Calculated properties

According to PBEsol, Hf2TiCrN4 [P2/m, no. 10] (+1.5% (100) biaxial strain) has a D(E) averaged from about 0.2 eV below to about 0.2 eV above EF of 0.436 states/eV per atom, a spin polarisation in the vicinity of the Fermi level of -8.71 % and a largest on-site spin moment of 1.538 Bohr magnetons. At the PBE level, IrAgCd4Ga2 [R3m, no. 160] (remark: doubtful: it includes the strain energy of another functional's geometry) shows an enthalpy of formation of 0.04 eV/atom. At the PET-MAD-S 1.6 (machine-learned potential) level, Be3La2P4 [P-6m2] shows an enthalpy of formation of -0.81 eV/atom. At the PBE+D3(BJ) level, TaZrS4 [P2/m] shows a mean atomic volume of 19.9 A^3/atom. At the PBEsol level, Hf3Al3C5 [P63/mmc, no. 194] (under 5 GPa pressure) shows a D(E) averaged from about 0.4 eV below to about 0.4 eV above EF of 0.081 states/eV per atom. At the PBE level, Al4ZrC4 [P-3m1, no. 164] (under uniaxial strain of -2% in the [1-100] direction) shows an average lateral strain of 0.468 %. At the GFN1-xTB (tight binding) level, Al3P2As [P3m1, no. 156] shows a lowest ω_opt(Γ) (< 0 if imaginary) of 60.63 1/cm. At the PBE level, YScTa2O8 [C2] (remark: doubtful: it includes the strain energy of another functional's geometry) shows an enthalpy of formation of -3.22 eV/atom. According to r2SCAN, hcp Ru [P63/mmc] (+2.25% biaxial strain in the (0001) plane) has a perpendicular strain ε⊥ along the (0001) normal of -1.277 %. According to EAM (force field), CoNi2Cu2 [R-3m, no. 166] has an elastic stiffness c44 of 58.83 GPa. In the lab, WO3 (P21/c) shows a volume of 13.24 Å³/atom (diffraction). At the PET-OMat-S (machine-learned potential) level, WO3 [Pm-3m] shows a mean atomic volume of 14.3 A^3/atom. According to SevenNet-0 (machine-learned potential), MgLaScO4 [I4mm, no. 107] has a mean atomic volume of 12.6 A^3/atom. According to GW (G0W0@PBE), ZrTiCo2As2 [P-4m2] has a calculated E_gap of 1.31 eV. According to PET-OMAD-S+D3(BJ) (machine-learned potential), Ga2TeSe [P-3m1, no. 164] has a polycrystalline shear modulus in the Voigt-Reuss-Hill approximation of 21.56 GPa, an E_VRH of 54.06 GPa, an elastic stiffness c11 of 85.66 GPa, an elastic stiffness c12 of 25.65 GPa, an elastic stiffness c13 of 15.26 GPa and an elastic stiffness c33 of 55.80 GPa. According to WC, SnC [R-3m, no. 166] has a D(E) averaged from about 0.2 eV below to about 0.2 eV above EF of 0.141 states/eV per atom. According to PBE, a two-dimensional crystal of TaSe2 has an electron work function of 5.39 eV. According to LDA, B2TaNbO8 [I-4m2, no. 119] (+2% axial strain along [110] at fixed cross-section) has an average nearest-neighbor distance of 1.565 Å, a d_min(O–first shell) of 1.468 Å and a longest O bond length in the first coordination shell of 1.469 Å. In the lab, Ta2O5 (Pmmm) shows a volume of 12.73 Å³/atom (diffraction). At the CHGNet 0.3.0+D3(BJ) (machine-learned potential) level, Ta2O5 [Cmcm, no. 63] shows a mean atomic volume of 14.2 A^3/atom. At the LDA level, Mn2PBr [P3m1, no. 156] (using the Mn2PI cell parameters) shows a density of states at the Fermi energy of 0.448 states/eV per atom, a mean magnitude of the group velocity on the Fermi surface of 1.829 10⁵ m/s, a spin polarisation in the vicinity of the Fermi level of -23.44 % and a largest on-site spin moment of 3.638 Bohr magnetons. Experimentally, unstrained SiC (P63mc) has a volume of 10.34 Å³/atom (diffraction). According to PBEsol, wurtzite SiC (under uniaxial strain of -0.5% in the [0001] direction) has a mean atomic volume of 10.3 A^3/atom. According to PBEsol, Ti2SiGe [Pmmm] (-1.5% biaxial strain in the (001) plane) (remark: doubtful) has an E_strain of 6.563 meV/atom. According to PBE0, cubic K3Bi (under uniaxial strain of -1% in the [110] direction) has a calculated E_gap of 1.39 eV. At the SevenNet-0 (machine-learned potential) level, Mn2MgF6 [P-3m1, no. 164] (remark: not the ground state; without LO-TO splitting) shows a highest Γ-point phonon frequency of 385 1/cm. According to PBE, CoCuIn3 [P3m1, no. 156] (-1% (11-20) biaxial strain) has a D(E) averaged from about 0.2 eV below to about 0.2 eV above EF of 0.413 states/eV per atom, an E_strain of 1.919 meV/atom and a ⟨σ∥⟩ (tension positive) of -1.597 GPa. At the PET-OMat-S (machine-learned potential) level, HfZrWMo3 [R3m] shows an elastic stiffness c44 of 56.55 GPa. According to PET-OMat-S (machine-learned potential), LuNi2B2C [I4/mmm, no. 139] (-0.5% (110) biaxial strain) has an E_strain of 0.715 meV/atom and a ⟨σ∥⟩ (tension positive) of -2.135 GPa. At the PBEsol level, Hf3ZrN2 [Amm2, no. 38] (under uniaxial strain of -2.4% in the [001] direction) shows a mean atomic volume of 15.0 A^3/atom. At the PBE level, Ti2Nb3N5 [R-3m] shows a D(E) averaged from about 0.2 eV below to about 0.2 eV above EF of 0.456 states/eV per atom, a polycrystalline shear modulus in the Voigt-Reuss-Hill approximation of 149.0 GPa, an E_VRH of 382.6 GPa, an elastic stiffness c11 of 477.7 GPa, an elastic stiffness c12 of 175.8 GPa and an elastic stiffness c13 of 226.6 GPa. At the r2SCAN level, Ti2MoIrSi4 [Pm] (remark: doubtful: it includes the strain energy of another functional's geometry) shows an enthalpy of formation of -0.53 eV/atom. Experiment gives unstrained Ni1.5Mn1.5Sn (alloy, Fm-3m) a saturation moment per atom of 1 μB (3 K, SQUID M(H) extrapolated from 7 T to zero field). At the vdW-DF-C09 level, Mn3Ni3Sn2 [Amm2] (+1.2% biaxial strain in the (001) plane) shows a net magnetization of 0.91 μB/atom. At the HSEsol level, TiSiO4 [C2, no. 5] shows a calculated direct band gap of 5.416 eV. At the PET-OMAD-S (machine-learned potential) level, Li2BiNbO6 [R3, no. 146] (remark: without LO-TO splitting) shows a highest Γ-point phonon frequency of 750 1/cm.